First-principles data

| compound | symmetry | system | theory | remark | result | experiment |
|---|---|---|---|---|---|---|
| AgCo2Cu | P-6m2 | - | DFT (PBEsol) | - | density of states N(E) averaged over approximately EF ± 0.4 eV 1.072 states/eV per atom; spin polarization near EF -68.86 %; highest spin moment of any atom 1.787 μB | - |
| B2FeNi | C2/m | neutral Fe-on-Ni antisite, supercell size: 24 atoms | DFT (r2SCAN) | - | density of states N(E) averaged over approximately EF ± 0.4 eV 0.441 states/eV per atom; spin polarization near EF -14.57 %; total magnetic moment per cell 7.507 μB; highest spin moment of any atom 1.396 μB | - |
| α-SnO | P4/nmm | Al substituting for Sn, 1 in 16 | PBE+D3(BJ) | - | density of states N(E) averaged over approximately EF ± 0.4 eV 0.088 states/eV per atom | - |
| Mo2S3Se | P21/m | sheet, 1 layer | PBE+D3(BJ) | - | average nearest-neighbour interatomic distance 2.421 Å; vertical height h between the lowest and highest atoms 3.292 Å; lattice parameter along the a axis 3.184 Å; lattice parameter b 5.509 Å | - |
| barium hydride chloride | - | thin (100)-oriented layer, roughly 9 Å in thickness, outermost Ba sites occupied by Pb | HSE06@PBE | - | CBM depth below vacuum 2.52 eV | - |
| PdTa2S3TeSe2 | - | sheet | AM05 | - | density of states N(E) averaged over approximately EF ± 0.4 eV 0.224 states/eV per atom | - |
| ordered CrBr2.5Cl0.5 | - | 2D form | DFT (PBEsol) | doubtful | ionization potential (IP) 6.19 eV | - |
| cubic BaSnO3 | Pm-3m | - | AM05 | - | average volume per atom 14.2 Å^3/atom | volume = 13.87 Å³/atom (diffraction) |
| cubic diamond (carbon) | - | - | DFT (r2SCAN) | - | highest phonon frequency at q = 0 for the cell used in the calculation 1330 1/cm | - |
| AuLa4LiO8 | Cmmm | Ba dopant on a La site (site 2 of 2), sublattice concentration 1/8 | MS2 | - | highest spin moment of any atom 0.068 μB | - |
| hexagonal La2O3 | P-3m1 | (0001) surface, 18.1 Å film | WC | - | CBM depth below vacuum 1.49 eV | La2O3 (P-3m1): electron affinity = 1.9 eV |
| CdGeN2 | P3m1 | - | PET-OMAD-S (machine-learned potential) | - | formation energy per atom 0.20 eV/atom | - |